Calculated properties

NbPF [Cmmm] / PBEsol / volume 15.8 Å³ per atom
Cd3 Hg3 Se1 Te5 [P3m1] / LDA / volume 32.8 Å³ per atom
hcp copper, +2.25% (10-10) biaxial strain / LDA / volume 11.1 Å³ per atom; vs observed: unstrained Cu (Fm-3m): volume = 11.58 Å³/atom (diffraction)
Cr2 Ta1 [P6_3/mmc], pressure: 5 GPa / PBEsol / volume 13.2 Å³ per atom; vs observed: Cr2 Ta1 (P63/mmc) at ambient pressure: volume = 14.11 Å³/atom (diffraction)